Simulation summary

Task: estimate the DFT-HSE06 result for cristobalite-type AlPO4 (space group I-4, tetragonal).
Answer: calculated band gap 7.53 eV
When AlPO4 (phase not stated) is measured, the optical gap is 8.1 eV.

Task: estimate the BEEF-vdW result for tetragonal CdNbIr2 (space group P4/mmm, tetragonal).
Answer: elastic Debye temperature 272.9 K

Task: estimate the DD-r2SCANH result for trigonal SrSnF6 (space group P312, trigonal).
Answer: calculated band gap 12.26 eV

Task: estimate the RS-DDH result for orthorhombic Ba2WO5 (space group Pnma, orthorhombic).
Answer: calculated smallest direct gap 4.991 eV
Measurements on it find a band gap of 3.9 eV (powder, UV-vis diffuse reflectance).

Q: What does DFT-PBEsol give for tetragonal Rb2AuH5 (space group I4mm, tetragonal) (at the lattice parameters of Cs2AuH5)?
A: The static dielectric constant is 8.0.

Task: estimate the DFT-PBEsol result for trigonal NaLiV2S4 (space group P-3m1, trigonal).
Answer: mean electron effective mass 0.87 m_e

Q: What does r2SCAN+D3(BJ) give for Ba3SiO5 (space group I4/mcm) (remark: without LO-TO splitting)?
A: The highest zone-center phonon frequency is 904 cm-1.

Task: estimate the rVV10 result for AlGaO2Cl2 (space group Pmm2).
Answer: lowest optical phonon at the zone centre (negative if imaginary) 109.0 cm⁻¹

Q: What does PBE0 give for orthorhombic SrYAuSTe2 (space group Cmcm, orthorhombic)?
A: The calculated smallest direct gap is 2.104 eV.

Task: estimate the DFT-r2SCAN result for cubic SrZrRhAl (space group F-43m, cubic).
Answer: density 6.497 g/cm³, mean distance to the nearest neighbour 2.948 Å, lattice constant a 6.809 Å and mean distance from the Sr site to its 8 nearest neighbours 2.948 Å

Q: What does DFT-r2SCAN give for Mg2NbAg3 (space group P4/mmm) (on the lattice of Mg2NbPd3)?
A: The phonon-limited resistivity at 300 K is 8.7 μΩ cm.

Q: What does MS2 give for tetragonal MgGa2Se4 (space group P-42m, tetragonal)?
A: The mean electron effective mass is 0.18 m_e.

Task: estimate the PET-OMAD-S (machine-learned potential) result for orthorhombic Mo2SiGe (space group Pmmm, orthorhombic).
Answer: lowest optical phonon at the zone centre (negative if imaginary) -152.5 cm⁻¹

Q: What does rVV10 give for Sb6S3Se2Te4 (space group Cm)?
A: The formation energy is -0.21 eV/atom.

Task: estimate the MACE-MPA-0 (machine-learned potential) result for trigonal MgLaNi2P2 (space group P-3m1, trigonal).
Answer: shear modulus (Hill average) 46.77 GPa, Young's modulus (Hill average) 119.8 GPa, elastic constant C11 208.3 GPa, elastic constant C12 78.25 GPa, elastic constant C13 64.36 GPa and elastic constant C33 83.68 GPa

Q: What does PET-OMat-S (machine-learned potential) give for orthorhombic SnCu (space group Cmcm, orthorhombic)?
A: The volume is 18.9 Å³/atom.
When SnCu (P63/mmc) is measured, the volume is 19.33 Å³/atom (diffraction).

Q: What does DFT-HSE06 give for ZnCd3SSe2Te (space group Cm) (+1% uniaxial strain along [010])?
A: The longest distance from Te to its first shell of neighbours is 2.819 Å and the mean transverse strain is -0.324 %.

Task: estimate the HSEsol result for Cs2KMoBr3F3 (space group Fmm2) (remark: doubtful: the cell and its end members may not have kept one structure).
Answer: energy of mixing from Cs2KMoBr6 and Cs2KMoF6 in the Fm-3m structure 50.63 meV/atom

Task: estimate the PBEsol+SOC result for trigonal NiIr2 (space group P-3m1, trigonal).
Answer: density of states within about 0.2 eV of the Fermi level 1.320 states/eV per atom

Task: estimate the DFT-PBEsol result for monoclinic Ga2SSeTe (space group Cm, monoclinic).
Answer: formation energy -0.47 eV/atom

Q: What does DFT-PBEsol give for rhombohedral Ag3AuTeSe (space group R3, rhombohedral) ((0001) in-plane biaxial strain of -0.8%) (remark: without LO-TO splitting)?
A: The highest zone-center phonon frequency is 191 cm-1.

Q: What does DFT-PBEsol give for monoclinic Cd2Zn2STe2Se (space group Pm, monoclinic) (remark: without LO-TO splitting)?
A: The highest zone-center phonon frequency is 272 cm-1.

Q: What does DFT-r2SCAN give for rhombohedral Ca2Rh3As (space group R-3m, rhombohedral)?
A: The density of states within about 0.2 eV of the Fermi level is 0.482 states/eV per atom.

Task: estimate the DFT-r2SCAN result for tetragonal TiRh2Al3 (space group P4/mmm, tetragonal).
Answer: formation energy -0.91 eV/atom